Q: What does DFT (r2SCAN) give for tetragonal ordered SrPt2Ga0.5Al1.5 (P-4m2)?
A: The hyperbolic bandwidth is 0.00 eV and the mean interband ε″ (800–2500 nm) is 41.

Q: What does r2SCAN+U give for triclinic Co2Fe3P6TeO24 (P1)?
A: The Te 5s PDOS per atom integrated over occupied states is 1.3, the normalized first moment of the occupied Te 5s projected density of states about the VBM is -9.68 eV, the Te 5p PDOS per atom integrated over occupied states is 1.6, the normalized first moment of the occupied Te 5p projected density of states about the VBM is -7.58 eV, the O 2p PDOS per atom integrated over occupied states is 5.0 and the normalized first moment of the occupied O 2p projected density of states about the VBM is -3.81 eV.

Task: estimate the DFT (r2SCAN) result for monoclinic Fe3Ni6Ga (P21/m).
Answer: nearest-neighbour Ni–Ni distance 2.41 Å, Ni–Ga nearest-neighbor distance 2.43 Å and Fe–Ni nearest-neighbor distance 2.45 Å

Task: estimate the DFT (r2SCAN) result for trigonal TaWC (P3m1).
Answer: DOS at E_F with SOC 0.33 per eV per atom and cohesion energy calculated with SO coupling 7.93 eV atom⁻¹

When WSeS (P3m1) is measured, the optical gap is 1.84 eV (film, 1 layer, photoluminescence band centre). When WSeS (alloy, P63/mmc) is measured, the optical gap is 1.77 eV (1 layer, micro-photoluminescence peak).
Task: estimate the GW (G₀W₀@r2SCAN) result for WSeS (P-3m1).
Answer: calculated minimum direct band gap 2.06 eV, quasiparticle weight at the valence band maximum 0.76, Z_CBM 0.78, calculated SOC-corrected band gap 1.33 eV and calculated smallest direct gap including spin–orbit coupling (SOC) 1.85 eV

Q: What does DFT (r2SCAN) give for monoclinic Cu2ZnB2O6 (P21/c)?
A: The calculated logarithmic volume derivative of the minimum direct bandgap is 0.40 eV, the volume dependence of the magnetic moment, ∂ln m/∂ln V is 0.15 and the bulk modulus under hydrostatic loading is 39.4 GPa.

Q: What does DFT (r2SCAN) give for Bi2O(PO4) (C2/c)?
A: The volume per atom is 16.7 Å³ per atom.

Q: What does r2SCAN+rVV10 give for orthorhombic HfGeSe3 (Pnma)?
A: The principal EFG component V_zz at the Hf site is -4.61 ×10²¹ V/m², the quadrupole asymmetry parameter for hafnium is 0.46, the magnitude of the Hf quadrupole coupling constant is 376 MHz, the highest Hf NQR frequency is 78.8 MHz, the principal EFG component V_zz at the Ge site is -4.85 ×10²¹ V/m² and the quadrupole asymmetry parameter for germanium is 0.39.

Q: What does DFT (r2SCAN) give for hexagonal FrEuO2 (P63/mmc)?
A: The site-resolved magnetic moment (Eu) is 6.04 μ_B and the site-resolved magnetic moment (O) is -0.11 μ_B.

Q: What does DFT (r2SCAN) give for tetragonal La5Pd2Ge (I4/mcm)?
A: The μ_0M is 0.020 T and the spin polarization at the Fermi level is 11 %.

Task: estimate the DFT (r2SCAN) result for orthorhombic Hg2ZnO3 (Cmc21).
Answer: C_abs/V of a small sphere in water (400–700 nm) 11 μm²/μm³ and C_abs/V of a small sphere in water (700–1350 nm) 6.1 μm²/μm³

Task: estimate the DFT (r2SCAN) result for Ba3Au3Zn2 (Cmcm).
Answer: density of states at the Fermi level 0.67 per eV per atom

Q: What does DFT (r2SCAN) give for tetragonal BaSrIrO4 (I4mm)?
A: The real part of the dielectric constant at a wavelength of 633 nm is 4.8 and the imaginary part of the dielectric constant at a wavelength of 633 nm is 0.66.

Task: estimate the DFT (r2SCAN) result for orthorhombic YNiRh (Imma).
Answer: real part of the dielectric constant at a wavelength of 633 nm -1.2 and imaginary part of the dielectric constant at a wavelength of 633 nm 23

Q: What does r2SCAN+rVV10 shifted to the HSE06 gap give for AgC2S2O6F6 (P-1)?
A: The calculated blueshift of the absorption onset from the bandgap is 0.05 eV, the photon energy at which the direct absorption coefficient reaches 10 μm⁻¹ is 2.23 eV, the α_direct at λ = 589 nm is 0.00 per μm and the ideal solar conversion efficiency of a 0.5 micron thick PV cell without phonon-assisted absorption is 16.7 %.

Q: What does r2SCAN+rVV10 give for orthorhombic KNaPo (Pnma)?
A: The heat of formation is -1.06 eV atom⁻¹.

Q: What does DFT (r2SCAN) give for cubic Ra2YbBiO6 (Fm-3m)?
A: The valence-band separation E_v1 − E_v2 within the VBM spin channel is 0.00 eV.

Task: estimate the hybrid DFT (HSE06) result for rhombohedral NaCdCl3 (R-3).
Answer: calculated minimum direct band gap 5.34 eV and calculated SOC-corrected band gap 5.23 eV

Task: estimate the DFT (r2SCAN) result for rhombohedral Pd2AlSn4 (R-3m).
Answer: C_abs/V of a small sphere in water (400–700 nm) 11 μm²/μm³ and C_abs/V of a small sphere in water (700–1350 nm) 3.8 μm²/μm³

Task: estimate the DFT (r2SCAN) result for TiNbCrMn (F-43m).
Answer: real part of the dielectric constant at a wavelength of 633 nm 15 and imaginary part of the dielectric constant at a wavelength of 633 nm 28

Task: estimate the r2SCAN+rVV10 result for monoclinic CsKSiTe2Se (C2/m).
Answer: normalized first moment of the occupied Te 5s projected density of states about the VBM -10.28 eV, Te 5p PDOS per atom integrated over occupied states 4.7, normalized first moment of the occupied Te 5p projected density of states about the VBM -1.64 eV, Se 4p PDOS per atom integrated over occupied states 4.9 and normalized first moment of the occupied Se 4p projected density of states about the VBM -1.66 eV

Task: estimate the DFT (r2SCAN) result for orthorhombic KVO2(SO4)·H2O (P212121).
Answer: electron effective mass along [100] 1.2 m₀

Q: What does r2SCAN+U give for Fe5P6TeO24 (P1)?
A: The single-crystal elastic constant C24 is -17.4 GPa, the single-crystal elastic constant C25 is -7.3 GPa, the single-crystal elastic constant C26 is -23.7 GPa, the single-crystal elastic constant C34 is -9.2 GPa, the single-crystal elastic constant C35 is -16.3 GPa and the single-crystal elastic constant C36 is -14.1 GPa.

Task: estimate the r2SCAN+rVV10 result for Zn3AsBr3 (Pm).
Answer: m_e* along b 0.21 m₀, electron effective mass m_e* at 16° to [101] 0.23 m₀ and electron effective mass m_e* at 18° to [10−1] 0.24 m₀

Q: What does DFT (r2SCAN) give for orthorhombic V2Ir5Pd (Amm2)?
A: The resistivity × MFP, worst axis is 15.9 ×10⁻¹⁶ Ω m².

Task: estimate the DFT (r2SCAN) result for orthorhombic CrN (Cmcm).
Answer: mean net atomic charge of Cr from Bader analysis 1.56 e and mean net atomic charge of N from Bader analysis -1.56 e

Q: What does r2SCAN + spin-orbit coupling give for cubic Ca3SbBr3 (Pm-3m)?
A: The depth of the split-off band below the valence-band maximum is 0.52 eV, the valence-band spin splitting is 0.00 meV, the valence-band spin-splitting coefficient α is 0.00 eV Å, the Δ_SO (conduction band) is 0.006 eV and the conduction-band spin splitting Δ_c is 0.00 meV.

Task: estimate the DFT (r2SCAN) result for orthorhombic Sr2IrCuAl4 (Amm2).
Answer: interband ε_2 at 0.5 eV 71, interband ε_2 at 0.75 eV 53, interband ε_2 at 1 eV 26, interband ε_2 at 1.25 eV 22, interband ε_2 at 1.5 eV 18 and interband ε_2 at 2 eV 9.9

Task: estimate the r2SCAN+rVV10 result for orthorhombic Cs3TlAs2 (Ibam).
Answer: E_above_hull 30 meV atom⁻¹, E_coh per atom 2.30 eV atom⁻¹, D_calc 5.18 g/cc and energy of formation including the spin-orbit interaction -0.498 eV atom⁻¹

Q: What does hybrid DFT (HSE06) give for tetragonal Y4Ni3RuSi4 (P-4m2)?
A: The calculated bandgap is 0.00 eV.

Task: estimate the DFT (r2SCAN) result for Ag2CoTi2S6 (C2/m).
Answer: average Bader volume of Ag 25.4 Å^3, average Bader volume of Co 9.2 Å^3, average Bader volume of Ti 9.1 Å^3 and average Bader volume of S 23.6 Å^3

Task: estimate the r2SCAN shifted to the HSE06 gap result for monoclinic Rb2Zn3O4 (C2/c).
Answer: n_∞ 1.83, electronic part of the relative permittivity (ε_el) 3.35, refractive index at 589 nm 1.88, optical anisotropy Δn in the long-wavelength limit 0.017, 589 nm birefringence 0.019 and Abbe number V_d 19